According to PET-OMat-S (machine-learned potential), ZrNi₆Ge₃Si₃ in #187 has a cell volume per atom of 13.0 A^3/atom.

When PbTe (Fm-3m) is measured, the density is 8.2379 g/cm³ (single crystal, 303.2 K). At the DFT (LDA) level, PbTe (lead telluride) in #194 shows a mass density of 6.887 g/cm3, an average nearest-neighbor distance ⟨d_NN⟩ of 3.107 angstrom, an a of 5.382 angstrom, a lattice constant c of 6.436 angstrom and a ⟨d_NN⟩ (Pb site, 4-fold coordination) of 3.135 angstrom.

At the DFT (LDA) level, TiZrTe₄ in #10 (+2.4% [010] uniaxial strain) shows a near-Fermi-level density of states (DOS, window half-width ≈ 0.2 eV) of 0.381 states/eV per atom.

According to HSE06@PBE, SiGe₂N₄ in #160 has a calculated minimum direct band gap of 3.182 eV.

Experiment gives Ga2PAs (alloy, F-43m) a band gap of 2.0 eV (300 K). According to B3PW91, CuAu-ordered Ga2PAs in P-4m2 has a calculated energy gap of 1.88 eV.

In the lab, CdCl2 (R-3m) shows a volume of 24.94 Å³/atom (diffraction). According to DFT-r2SCAN, CdCl₂ (cadmium chloride) in #136 has a cell volume per atom of 25.5 A^3/atom.

According to DFT-PBE, NbVCSi in #123 has a near-Fermi-level density of states (DOS, window half-width ≈ 0.2 eV) of 0.668 states/eV per atom and an average Fermi velocity of 4.327 10⁵ m/s.

At the DFT-PBE level, 4H-SiC in P63mc (-2.4% biaxial strain in the (0001) plane) shows an ε_⊥ (normal to the (0001) plane) of 0.480 %.

At the vdW-DF-cx level, PdAuAg₆ in #123 shows a cell volume per atom of 16.7 A^3/atom.

At the r2SCAN+rVV10 level, Li₂DyIn in #225 (remark: doubtful) shows a near-Fermi-level density of states (DOS, window half-width ≈ 0.2 eV) of 1.579 states/eV per atom and an average Fermi velocity of 1.121 10⁵ m/s.

According to PBE+U, CuNi3O2F6 in P21/c has a ΔE_f of -1.73 eV per atom.

At the PET-MAD-S 1.6 (machine-learned potential) level, InGaSeTe in #132 shows a cell volume per atom of 28.5 A^3/atom.

According to DFT-r2SCAN, CaC2-type lutetium dicarbide in #139 (remark: without LO-TO splitting) has a top zone-centre optical mode of 1660 cm^-1.

At the PET-OMat-S (machine-learned potential) level, Sc₄C₃ in #166 (remark: without LO-TO splitting) shows a top zone-centre optical mode of 585 cm^-1.

According to DFT-r2SCAN, TaNb in #65 has a near-Fermi-level density of states (DOS, window half-width ≈ 0.2 eV) of 1.341 states/eV per atom and an average Fermi velocity of 5.548 10⁵ m/s.

According to DFT-r2SCAN, Sr₂InNiO₅ in #46 has a net spin moment of 0.13 μ_B/atom.

At the GFN1-xTB (tight binding) level, NbW₃Se₈ in #187 shows a c33 of 88.58 GPa and a c44 of 9.57 GPa.

As measured, unstrained LiFeAs (P4/nmm) has a volume of 14.94 Å³/atom (100 K, diffraction). According to PET-OMat-S (machine-learned potential), LiFeAs (lithium iron arsenide) in #129 (+1.5% [001] uniaxial strain) has a cell volume per atom of 14.6 A^3/atom.

Measurements on FeS2 (Pa-3) find a Poisson's ratio of 0.137 (pyrite), a longitudinal speed of sound of 8.4 km/s (pyrite), a transverse speed of sound of 5.006 km/s (295 K, Voigt-Reuss-Hill average of measured elastic constants) and a Debye temperature of 630 K (representative value). At the DFT-PBE level, pyrite FeS2 in Pa-3 shows a Poisson's ratio (Voigt–Reuss–Hill average) of 0.163, a longitudinal sound velocity v_l (polycrystalline) of 8.194 km s⁻¹, a S-wave velocity of the polycrystalline material of 5.199 km s⁻¹ and an elastic-constant Debye temperature T_D of 721.2 K.

At the DFT (LDA) level, Ge₄S₂SeTe in #6 shows a m_h* (harmonic average over directions) of 0.384 mₑ.

At the DFT-PBE level, ScIn₂AlN₄ in #111 (at the lattice parameters of ScGa₂AlN₄) shows an average nearest-neighbor distance ⟨d_NN⟩ of 1.916 angstrom and a ⟨d_NN⟩ (In site, 4-fold coordination) of 2.073 angstrom.

At the EAM (force field) level, hcp rhenium in #194 (+1.6% [11̄00] uniaxial strain) shows a lowest optical-branch frequency at the BZ center (negative for an imaginary mode) of 125.8 cm^-1.

According to DFT-PBEsol, TiMoP in #31 (ε_biax = +2.4% in the (001) plane, all other strains zero) (remark: doubtful) has a strain energy of 23.08 meV/atom.

At the HSE06@PBE level, InGa₃Se₃S in #156 (P = 4 GPa) shows a calculated minimum direct band gap of 1.536 eV.

At the MACE-MPA-0 (machine-learned potential) level, W5Ge4Si6 in Cm (+1% biaxial strain in the (001) plane) shows a cell volume per atom of 14.4 A^3/atom.

At the DFT-PBE level, GeSiO₄ in #65 (ε = +3% along [010], all other strain components zero) shows a strain energy of 10.28 meV/atom and a stress along the uniaxial loading direction (positive for tension) of 12.18 GPa.

At the PET-OMat-S (machine-learned potential) level, TaWSn2S8 in Pmm2 (remark: doubtful: it includes the strain energy of another functional's geometry) shows a ΔE_f of -0.37 eV per atom.

According to DFT-PBE, NbTiN in #31 (at the lattice parameters of HfTiN) has a near-Fermi-level density of states (DOS, window half-width ≈ 0.2 eV) of 0.632 states/eV per atom.

At the DFT (LDA) level, HfZrNi2Sn2 in R3m (-1% uniaxial strain along [0001]) shows an effective mass of electrons of 0.51 mₑ.

According to PET-OMAD-S (machine-learned potential), a sheet of GeBi2Te4 (remark: without LO-TO splitting) has a top zone-centre optical mode of 173 cm^-1.

At the MACE-MPA-0 (machine-learned potential) level, Hf₂Zr₃VN₆ in #5 shows an arithmetic mean of the Voigt and Reuss shear moduli of 123.5 GPa, a VRH Young's modulus of 316.5 GPa, a Poisson's ratio (Voigt–Reuss–Hill average) of 0.282, a longitudinal sound velocity v_l (polycrystalline) of 6.665 km s⁻¹, a S-wave velocity of the polycrystalline material of 3.675 km s⁻¹ and an elastic-constant Debye temperature T_D of 538.8 K.

At the rev-vdW-DF2 level, Sn2MgO3 in P4/nmm (-0.75% biaxial strain in the (001) plane) shows a cell volume per atom of 17.5 A^3/atom.